Compound  Space group  Case  Theory  Remark  Calculated band gap [eV]  experiment
Mg1 O2 Zn1  No. 65  biaxial ε_∥ = -0.75%, (001) plane  PBEsol  -  1.92  Mg0.5Zn0.5O (alloy): band gap 4.5 eV (film, metastable solid solution)
K2NaLiSSe  Pmm2  +1% biaxial strain in the (100) plane  HSE06  -  3.45  -
Ag2 Be1 Sn1 Te4  No. 121  shear strain of +1.5% between the [100] and [001] directions  HSE06  doubtful  0.36  -
ScGaAl3N5  Imm2  -  HSE06  -  3.76  -
Cu1 Hf1 Ti1  No. 107  -3% axial strain in the [100] direction  HSE06  -  0.00  -
Ca1 Mg2 Sb2  No. 164  -  HSE06@PBE  -  1.32  -
La1 Sc1 Se2  No. 123  -  HISS+SOC  -  0.00  -
Bi1 K1 Se2  No. 160  pressure: 3 GPa  rev-vdW-DF2  -  1.11  Bi1 K1 Se2 (R-3m) at ambient pressure: band gap 1.09 eV (powder, diffuse reflectance)
Mg2 O4 Si1  No. 164  -  r2SCANh  -  6.51  Mg2 O4 Si1 (forsterite, Pnma): band gap 7.8 eV
Bi4 Cl1 I3 Te4  No. 8  -  rVV10  -  0.95  -
Ag1 Cs1 Rb1 Sb1  No. 40  -  LDA  -  1.02  -
KTaN2  I-42d  -  GW (G0W0@r2SCAN)  -  3.70  KTaN2 (Pbca): band gap 2.5 eV (powder, diffuse reflectance)
H6 Li1 Na2 Rh1  No. 164  biaxial ε_∥ = -1.6%, (0001) plane  RS-DDH  -  5.21  -
Al2 Au1 Ni1  No. 156  -  HSE12+SOC  -  0.00  -
Ba1 La1 N1 O1  No. 160  ε_biax = +1.5% in the (10-10) plane, all other strains zero  ωB97X  -  6.77  -
In2 Sn1  No. 194  -  LDA (VWN)  -  0.00  -
Al4 Sc1 Zr1  No. 216  -  PBEsol  -  0.00  -
A15 V3Ir  -  shear strain of +1.5% between the [001] and [110] directions  MS0  -  0.00  unstrained V3Ir (A15, Pm-3n): band gap 0 eV (a metal, no gap)
CsCu2BiCl6  R-3  -  HSE06  -  3.48  -
Bi4 Cd1 Sr4 Zn1  No. 8  biaxial ε_∥ = +2.4%, (001) plane  PBE0  doubtful  0.78  -
Hf1 Mg1 N4 Sc2  No. 10  +2% axial strain in the [100] direction  HSE06  -  0.69  -
Ag1 Ba1 Na1 S4 Sn1  No. 82  pressure: 1 GPa  DD-PBE0+SOC  -  2.55  -
Al3 Cu2  No. 164  +1% axial strain in the [11-20] direction  TM  -  0.00  -
Al2 Fe3 Ga1  No. 123  -  r²SCAN  doubtful: it relaxed to a cell whose proportions differ from the given one's by over 8%  0.00  -
Rh1 Ti2  No. 139  biaxial ε_∥ = -2.4%, (001) plane  HSE06  -  0.00  unstrained Rh1 Ti2 (phase not stated): band gap 0 eV (a metal, no gap)
Au1 C2 S1 Ti4  No. 187  same cell size and shape as V4AuC2S  PBEsol  -  0.00  -
Cu1 O6 Sc3  No. 2  same cell size and shape as Gd3CuO6  HSE06  -  1.99  -
Al1 Cu1 Mg1 Ni1  No. 216  -  HISS  -  0.00  -
In2 Mg3  No. 164  -  HSE06  -  0.00  -
Ga1 Gd1 Ir3 Y1  No. 160  pressure: 8 GPa  PBEsol+U  -  0.00  -
Cu2 Fe1 Mn1 N2 Ni4  No. 139  -  optB86b-vdW  not the ground state  0.00  -
Ga2 Ta1  No. 123  -  PBEsol  -  0.00  -